First-principles data

optPBE-vdW predicts that HfZrO4 (I41/amd) has a calculated widest DOS gap near the Fermi level EF of 3.567 eV and a calculated ε(lowest unoccupied) − ε(highest occupied) of 3.567 eV.
PBE0-1/3 predicts that Se substituting for S (5-fold site) in Na3POS3 (Cmc21) (16.7% Se) has a calculated widest DOS gap near the Fermi level EF of 5.076 eV and a calculated ε(lowest unoccupied) − ε(highest occupied) of 5.076 eV.
HSE12s predicts that Li4HF3 (No. 221) has a calculated widest DOS gap near the Fermi level EF of 8.811 eV and a calculated ε(lowest unoccupied) − ε(highest occupied) of 8.811 eV.
HSE06 predicts that a neutral P vacancy in RbKAgP (No. 11) (32-atom cell) has a calculated widest DOS gap near the Fermi level EF of 1.252 eV and a calculated ε(lowest unoccupied) − ε(highest occupied) of 0.000 eV.
HSE06+D3(BJ) gives tetradymite (Bi2Te2S) (R-3m) a calculated widest DOS gap near the Fermi level EF of 0.549 eV and a calculated ε(lowest unoccupied) − ε(highest occupied) of 0.549 eV. Experiment gives it a band gap of 0.22 eV (polycrystal, from the Seebeck coefficient against temperature).
evGW@r2SCAN gives Li2In2STe3 (No. 5) a calculated widest DOS gap near the Fermi level EF of 2.679 eV and a calculated ε(lowest unoccupied) − ε(highest occupied) of 2.679 eV.
DD-r2SCANH gives S substituting for O (site 2 of 2) in LaYCu2O4 (P-3m1) (1 in 16) a calculated widest DOS gap near the Fermi level EF of 4.280 eV and a calculated ε(lowest unoccupied) − ε(highest occupied) of 4.280 eV.
GFN1-xTB (tight binding) predicts that neutral Cu at an interstitial site in rock-salt silver bromide (32-atom cell) has a calculated widest DOS gap near the Fermi level EF of 1.603 eV and a calculated ε(lowest unoccupied) − ε(highest occupied) of 0.000 eV. When undoped AgBr (Fm-3m) is measured, the band gap is 2.68 eV (indirect).